{"compound": "LiGaCl3Br", "space_group": "#1", "method": "hybrid DFT (HSE06)", "calculated minimum vertical band gap [eV]": 5.800}
{"compound": "Rb2MnFeC6N6", "space_group": "Fm-3m", "system": "-0.5% uniaxial strain along [111]", "method": "PET-OMat-S (machine-learned potential)", "mean atomic volume [Å^3/atom]": 15.6}
{"compound": "lanthanum palladium oxide (LaPdO4)", "space_group": "#2", "method": "PBEsol+DMFT", "calculated band gap [eV]": 0.00}
{"compound": "Sn6S2OTe3", "space_group": "#12", "method": "PET-MAD-S 1.6 (machine-learned potential)", "remark": "without LO-TO splitting", "ω_max(Γ) [cm^-1]": 163}
{"compound": "intermetallic YZn2Ga2", "space_group": "#139", "method": "WC", "remark": "doubtful: it includes the strain energy of another functional's geometry", "formation energy [eV atom⁻¹]": -0.41}
{"compound": "copper selenide (Cu3Se2)", "space_group": "#155", "system": "external pressure of 12 GPa", "method": "DFT (r2SCAN)", "mean atomic volume [Å^3/atom]": 15.0, "experiment": "Cu3Se2 (P-421m) at ambient pressure: volume = 17.56 Å³/atom (diffraction)"}
{"compound": "C8H2Cl4O4", "space_group": "#12", "system": "external pressure of 4.5 GPa", "method": "DD-RSH-CAM", "calculated band gap [eV]": 5.59}
{"compound": "antimony arsenide (SbAs)", "space_group": "#15", "method": "TM", "remark": "doubtful: the cells may differ in a second way, such as a distortion that only some of them made, so their differences needn't come from the stated change", "N(E) within ~0.4 eV of EF [states/eV per atom]": 0.187}